Calculated properties

According to HSE06@PBE, the (110) surface of stishovite (SiO2) [P42/mnm] (9.0 Å film) has a calculated band gap of 5.5 eV. Experiment gives bulk SiO2 (P42/mnm) an optical gap of 8.75 eV (single crystal, 290 K, optical absorption threshold).
At the HSE06 level, ZnCdSe₂ [P3m1, no. 156] shows a calculated band gap of 1.9 eV. In the lab, ZnCdSe2 (alloy, F-43m) shows a band gap of 2.1 eV (experimental value quoted from Adachi's 2009 compilation).
At the PBE level, a (11-20)-oriented In₂CO surface [P3m1, no. 156] (d_slab = 7.4 Å) (remark: doubtful: the gap is so narrow that the bands may be crossed or inverted) shows a calculated band gap of 0.0 eV.
According to PBEsol, corundum-type In2O3 [R-3c] has a calculated band gap of 0.8 eV. In experiments on it, the optical gap is 3.08 eV (rhombohedral (corundum-type), from the matched diffraction card and hexagonal indexing, powder, UV-visible absorption).
According to PBE, a (010)-oriented Al₂AgNi surface [C2/m, no. 12] (d_slab = 4.3 Å) has a calculated band gap of 0.0 eV.
At the PBE level, a (110) film of InSb (about 9 Å thick, with Bi for the outermost Sb) shows a calculated band gap of 0.5 eV.
According to PBEsol, rocksalt cobalt monohydride has a calculated band gap of 0.0 eV.
According to r2SCAN, β-tin nitride has a calculated band gap of 0.5 eV. When Sn3N4 (γ, spinel, Fd-3m) is measured, the band gap is 1.6 eV (direct, approximate).
At the HSE06+D4 level, a (11-20)-oriented ZnHg₂S₂Se surface [P3m1, no. 156] (d_slab = 4.2 Å) shows a calculated band gap of 2.4 eV.
According to HSE06@PBE, SnGeN₂ [Ima2, no. 46] has a calculated band gap of 1.3 eV.
According to rev-vdW-DF2, hexagonal diamond Si [P63/mmc] has a calculated band gap of 0.5 eV. When Si (P63/mmc) is measured, the band gap is 1.2 eV (4-layer polytype, optical transmission).
According to SCAN, BC8 carbon has a calculated band gap of 2.8 eV. Experiment gives C (phase not stated) a band gap of 5.48 eV (extrapolated to 0 K).
According to rev-vdW-DF2, tungsten disulfide [P6₃/mmc, no. 194] has a calculated band gap of 0.8 eV. As measured, WS2 (P63/mmc) has a band gap of 1.4 eV (indirect, bulk).
At the r2SCAN+D3(BJ) level, the (110) surface of Ba2S3 [I41md] (8.6 Å film) shows a calculated band gap of 2.5 eV.
At the r2SCAN level, Nb₃Ta₃CN₅ [Pm, no. 6] shows a calculated band gap of 0.0 eV.
At the PBE+D3(BJ) level, GaAl₂Tl₃Se₅Te [Cm, no. 8] shows a calculated band gap of 0.4 eV.
At the PBE level, the (311) surface of alpha-Sn [Fd-3m] (12.0 Å film, hydrogen-capped) shows a calculated band gap of 0.3 eV. In the lab, bulk Sn (α, Fd-3m) shows a band gap of 0.0 eV (300 K).
According to HSE06@PBE, Cs₃HBr₂ [P-6m2, no. 187] has a calculated band gap of 3.6 eV.
At the PBE0@PBE level, a (100)-oriented AlNO₄ surface [P2₁, no. 4] (d_slab = 11.6 Å) shows a calculated band gap of 4.7 eV.
According to HSE06@PBE, α-cesium chloride has a calculated band gap of 6.6 eV. In experiments on it, the band gap is 8.3 eV.
At the GW (G₀W₀@PBE) level, rubidium magnesium hydride [Pm-3m, no. 221] shows a calculated band gap of 4.3 eV.
At the PBEsol+D3(BJ) level, wurtzite AlSb [P63mc] shows a calculated band gap of 0.9 eV. In experiments on AlSb (cubic, F-43m), the band gap is 1.62 eV (298 K).
According to PBE0@PBE, a two-dimensional crystal of HfSSe [P-3m1, no. 164] (3L) has a calculated band gap of 2.1 eV.
According to PBE, Ti₂ZrHfO₈ [Pmmm, no. 47] has a calculated band gap of 1.9 eV.